Calculated properties

1. orthorhombic ordered Mg$_{0.75}$Zn$_{0.25}$O (space group Pmm2, #25), neutral V$_{\mathrm{O}}$ (site 1 of 4), +0.75% biaxial strain in the (010) plane (hexagonal {0001}), 32-atom supercell, referenced to the pure elements: PBEsol ΔE$_f$ 5.35 eV
2. tetragonal HfZrNbN$_3$ (110) (space group I4mm, #107), 8.9-Å-thick slab: PBE density of electronic states g(E) within roughly 0.2 eV on either side of the Fermi level 0.349 states/eV per atom
3. monoclinic Zr$_3$Ti$_2$VC$_6$ (010) (space group C2/m, #12), 9.6-Å-thick slab: PBE surface energy σ 3.09 J m-2
4. hexagonal Ca$_3$Ag$_3$PSb$_2$ (space group P-6, #174): PET-OMat-S (machine-learned potential) formation energy per atom -0.70 eV/atom
5. zincblende MgTe: r2SCAN formation energy per atom -1.06 eV/atom [lab value: MgTe (phase not stated): formation enthalpy -209.3 kJ/mol (298.15 K)]
6. rhombohedral GeSb$_2$Te$_4$ (space group R3m, #160): B3LYP (remark: doubtful) calculated largest eigenvalue gap in the neighborhood of the Fermi level 0.829 eV, calculated occupied-unoccupied gap 0.829 eV
7. tetragonal YInN$_2$ (110) (space group P4/mmm, #123), 7.2-Å-thick slab: PBEsol mean NN distance 2.320 Å, separation of the film's two opposite outermost atomic planes 4.758 Å, shortest nearest-neighbor distance 2.277 Å
8. orthorhombic BC$_2$N (space group P222$_1$, #17): PBE calculated bandgap 2.15 eV [lab value: BC2N (phase not stated): band gap 2.1 eV (indirect, high-resolution EELS)]
9. SiGeN2O (space group P21), (100) surface, 14.5 Å film: PBE surface energy σ 1.58 J m-2
10. rhombohedral In$_2$Ga$_2$PAs$_3$ (space group R3m, #160), neutral V$_{\mathrm{In}}$ (next to 3 As and 1 P), 32 atoms per supercell, pure elements as reference: PBE+D3 (remark: doubtful: it includes the strain energy of another functional's geometry) ΔE$_f$ 2.93 eV
11. zinc-blende CuCl (space group F-43m): r2SCAN aggregate compressional wave velocity V$_P$ 4.023 km/s, isotropic aggregate V$_S$ 1.469 km/s, Debye temperature from elastic constants 185.4 K [lab value: longitudinal speed of sound 3.512 km/s (zincblende, Hill average from single-crystal stiffnesses, ultrasonic pulse), transverse speed of sound 1.456 km/s (zincblende, Hill average from single-crystal stiffnesses, ultrasonic pulse), Debye temperature 240 K (sphalerite, 300 K)]
12. hexagonal SiC (11-20) (space group P6$_3$/mmc, #194), 5.7-Å-thick slab: PBEsol mean NN distance 1.868 Å, separation of the film's two opposite outermost atomic planes 5.479 Å, shortest nearest-neighbor distance 1.868 Å
13. ZrMoP2 (space group P-6m2), (11-20) surface, 4.9 Å film: PBE density of electronic states g(E) within roughly 0.2 eV on either side of the Fermi level 0.497 states/eV per atom
14. trigonal Al$_5$GaN$_6$ (10-10) (space group P31m, #157), 14.1-Å-thick slab: LDA (remark: doubtful: it includes the strain energy of another functional's geometry) surface energy σ 2.72 J m-2
15. m-GaTe: PBE+D3(BJ) a 17.09 Å, lattice constant b 4.107 Å, unit cell dimension c 10.35 Å, D$_{calc}$ 5.551 g/cm^3, mean NN distance 2.561 Å, β angle of the conventional unit cell 102.8 degrees [lab value: a = 17.404, b = 4.077, c = 10.456 Å (on the paper's own axes), density 5.44 g/cm³ (monoclinic)]
16. ordered In$_{0.75}$Ga$_{0.25}$Se, two-dimensional (2D) nanosheet: PBEsol formation energy per atom -0.49 eV/atom
17. orthorhombic AgBiOCl$_2$ (space group Cmcm, #63), two-dimensional (2D) nanosheet, layer count 2: rev-vdW-DF2 (remark: doubtful: the cells may differ in a second way, such as a distortion that only some of them made, so their differences needn't come from the stated change) harmonic average of the effective mass of holes over crystal directions 2.093 m₀
18. NaLaTi2O6 (space group I-42m), (100) surface, 8.2 Å film: PBE calculated minimum vertical band gap 2.284 eV
19. β-NaFeO2-type MgSiN$_2$ (100), 10.6-Å-thick slab: PBE0@PBE valence band maximum below the vacuum level 6.10 eV
20. hexagonal ordered W$_{0.25}$Mo$_{0.75}$S$_2$ (space group P-6m2, #187), Bi$_{\mathrm{S}}$ (site 1 of 4), substitution level 1/24: PBE0 calculated largest eigenvalue gap in the neighborhood of the Fermi level 0.259 eV, calculated occupied-unoccupied gap 0.000 eV, largest on-site spin moment 0.131 Bohr magnetons
21. Sc4AlGa3O12 (space group R3): PBEsol formation energy per atom -2.89 eV/atom
22. PtSn4 (space group Ccce), (110) surface, 11.2 Å film: PBE (remark: doubtful: it includes the strain energy of another functional's geometry) surface energy σ 0.62 J m-2
23. orthorhombic TiV$_2$MoSi$_8$ (space group Pmm2, #25): PET-MAD-S 1.6 (machine-learned potential) formation energy per atom -0.33 eV/atom
24. WTe$_2$, Sb$_{\mathrm{Te}}$ in a sheet, +1% in-plane biaxial strain, 4.17% Sb doping: PBEsol vertical distance between the top and bottom atoms 3.767 Å, mean dopant–neighbour distance over the 3 closest atoms 2.766 Å, per-atom area change ΔA/A$_0$ 0.000 %
25. wurtzite CdSe (10-10) (space group P6$_3$mc, #186), 18.7-Å-thick slab: PBE+D4 EA 4.68 eV [lab value: CdSe (wurtzite, P63mc): electron affinity 4.95 eV (300 K)]
26. orthorhombic WMo$_2$ (010) (space group Fmmm, #69), 6.7-Å-thick slab: PBE density of electronic states g(E) within roughly 0.2 eV on either side of the Fermi level 0.938 states/eV per atom
27. Mg4CdO5 (space group Immm), (010) surface, 4.3 Å film: LDA surface energy σ 0.96 J m-2
28. orthorhombic ordered Si$_{0.5}$Ge$_{0.5}$ (010) (space group Pmm2, #25), d$_{slab}$ = 21.8 Å, hydrogen termination: LDA valence band maximum below the vacuum level 4.20 eV
29. tetragonal InHF$_2$ (space group P4/mmm, #123): PBE calculated bandgap 0.97 eV
30. SnSi3C4 (space group P-43m): PET-OMat-S+D3(BJ) (machine-learned potential) bulk modulus B 188 GPa
31. Co, (001)-oriented film, thickness ~14 Å, Rh replacing the outermost Co atoms: PBE density of electronic states g(E) within roughly 0.2 eV on either side of the Fermi level 1.421 states/eV per atom, spin polarization near the Fermi level -38.20 %, largest on-site spin moment 1.648 Bohr magnetons
32. hexagonal ordered ZnS$_{0.5}$Se$_{0.5}$ (10-10) (space group P6$_3$mc, #186), 10.1-Å-thick slab: PBEsol EA 3.93 eV